Task: estimate the DFT-HSE06 result for wurtzite InSb (P63mc) (+1.5% uniaxial strain along [0001]).
Answer: volume 35.3 Å³ per atom
When unstrained InSb (F-43m) is measured, the volume is 33.85 Å³/atom (diffraction).

Task: estimate the PET-OMat-S (machine-learned potential) result for yttrium tantalum arsenide (YTaAs) (I4/mmm).
Answer: volume 20.5 Å³ per atom

Q: What does DFT (LDA) give for IrPTe (P213)?
A: The bulk modulus is 189 GPa.

Q: What does PET-MAD-S 1.6 (machine-learned potential) give for zirconium gallium silicide (ZrGa2Si) (P4/mmm)?
A: The bulk modulus is 87 GPa.

Task: estimate the HSE06+D3(BJ) result for indium aluminum sulfide (InAlS3) (R3m) (under biaxial strain of +0.75% in the (0001) plane).
Answer: computed smallest direct gap 2.804 eV

Q: What does GFN1-xTB (tight binding) give for AlGa3P3Sb (P3m1) (remark: without LO-TO splitting)?
A: The top optical phonon is 371 cm⁻¹.

Q: What does TM give for rhombohedral bismuth iron oxide (R3c) (-0.5% [0001] uniaxial strain)?
A: The volume is 12.2 Å³ per atom.
As measured, unstrained BiFeO3 (R3c) has a volume of 12.47 Å³/atom (295 K, diffraction).

Task: estimate the DFT-HSE06 result for Cu2Tl2Se3S (C2) (at 4 GPa).
Answer: computed smallest direct gap 0.154 eV

Q: What does DFT-PBEsol give for Hf2Cu2Si2AsP (P4mm)?
A: The volume is 15.0 Å³ per atom.

Task: estimate the r2SCAN-L result for Ga2SiS (I-42d) (-1% [100] uniaxial strain).
Answer: energy relative to the unstrained cell 0.322 meV/atom and uniaxial stress, positive in tension -0.632 GPa

Q: What does HSE03 give for iron gallium silicide (Fe3GaSi2) (P6/mmm) (under biaxial strain of -1.6% in the (0001) plane)?
A: The net moment is 0.00 μB per atom.

Q: What does DFT (LDA) give for Li5NBr2 (Immm)?
A: The static permittivity is 7.6.